Computed values

In the lab, NaNbO3 (R3c) shows a = 5.486, c = 13.73 Å (84 K, diffraction). When sodium niobate (NaNbO$_3$) (R3c, rhombohedral) is calculated with GGA-PBEsol, the lattice constant a is 5.496 Å and the cell length c is 13.72 Å. When a substitutional zinc impurity at the lithium site (site 2 of 2) in Li$_2$NaAgS$_2$ (P$\bar{4}$m2, tetragonal) (1 in 8) is calculated with GGA-PBE, the lattice constant a is 4.361 Å, the cell length c is 6.067 Å, the doped-site bond distance d$_{avg}$, averaged over the 4 nearest neighbours is 2.698 Å and the per-atom volume change ΔV/V$_0$ is 1.490 %. When a (001)-oriented surface of MnP-type ruthenium arsenide (12.7 Å film) is calculated with DFT-LDA, the E$_{vac}$ − E$_F$ is 5.07 eV. We ran GGA-PBEsol on a substitutional nitrogen impurity at the oxygen site (site 3 of 4) in LiScBi$_2$O$_7$ (C2, monoclinic) (4.76% N) and found that its net spin magnetisation per cell is 1 μ_B and its highest spin moment of any atom is 1.072 μ_B. We ran vdW-DF2 on a (010)-oriented surface of WMo$_2$ (C2/m, monoclinic) (8.9 Å film) (remark: doubtful: it includes the strain energy of another functional's geometry) and found that its specific surface energy is 2.54 J/m^2. In experiments on AlP (phase not stated), the band gap is 2.45 eV (approximate). When wurtzite AlP (P63mc) is calculated with PBE+D3(BJ), the computed band-gap energy is 2.08 eV. When a Na2ThF6(10-10) slab (P-62m, No. 189) (t_film = 20.7 Å) is calculated with r2SCAN+D4 (remark: doubtful: it includes the strain energy of another functional's geometry), the specific surface energy is 0.39 J/m^2. We ran GGA-PBE on Se substituting for S in lautite (CuAsS) (Pnma) (1 in 8) and found that its substitution energy is 0.18 eV. When a substitutional scandium impurity at the zirconium site in Ba$_2$ZrTaO$_6$ (Fm$\bar{3}$m, cubic) (1 in 4) is calculated with GGA-PBE (remark: doubtful: it includes the strain energy of another functional's geometry), the substitution energy is -1.21 eV. When an atomically thin sheet of PbCdTe$_2$ (R3m, rhombohedral) (2 layers) is calculated with DFT-LDA (remark: doubtful), the electron affinity (EA) is 4.40 eV. We ran GGA-PBEsol on As substituting for S (4-fold site) in CuCrS2 (R3m) (1 in 14) (remark: doubtful: the moment doesn't fit the electron count, so bands are partly filled on this k-mesh) and found that its computed highest occupied to lowest unoccupied eigenvalue gap is 0.000 eV. We ran r2SCAN meta-GGA on the (010) surface of WGeSi (Cm) (9.2 Å film) and found that its average DOS within approximately ±0.2 eV of the Fermi level is 0.533 states/eV per atom.